DFT results

Q: What does r²SCAN give for S4 Si1 Sr2 (Ama2, no. 40)?
A: The V/N is 25.4 Å³/atom.

Q: What does r²SCAN give for Cd3 Hg2 Se1 Te4 (I-4m2, no. 119)?
A: The V/N is 34.1 Å³/atom.

Task: estimate the HISS result for Rh5 Ti1 (Cmmm, no. 65).
Answer: V/N 13.6 Å³/atom

Task: estimate the PET-OMAD-S (machine-learned potential) result for Cu1 Mg1 Zn2 (P4/mmm, no. 123).
Answer: V/N 14.4 Å³/atom

Task: estimate the OFR2 result for B1 W2 (I4/mcm, no. 140) (under biaxial strain of -1.5% in the (110) plane).
Answer: V/N 12.0 Å³/atom
Experimentally, unstrained B1 W2 (I4/mcm) has a volume of 12.26 Å³/atom (diffraction).

Task: estimate the HSE06 result for Ba2 S1 Se7 Sr2 Ti2 (P1, no. 1).
Answer: V/N 30.2 Å³/atom

Q: What does r²SCAN give for Be1 Mg1 S4 Zn2 (P3m1, no. 156)?
A: The V/N is 19.1 Å³/atom.

Q: What does r²SCAN give for B1 Cu1 Hg1 S4 Zn1 (I-4, no. 82)?
A: The V/N is 17.8 Å³/atom.

Q: What does r²SCAN give for Rh5 Sn3 (Cmmm, no. 65)?
A: The V/N is 16.0 Å³/atom.

Task: estimate the r²SCAN result for Fe3 Mn2 (Fmmm, no. 69).
Answer: V/N 11.3 Å³/atom

Q: What does r²SCAN give for Heusler Co2MnSb (P = 3 GPa)?
A: The V/N is 13.1 Å³/atom.

Q: What does r²SCAN+rVV10 give for ScAl2N3 (Imm2)?
A: The V/N is 11.6 Å³/atom.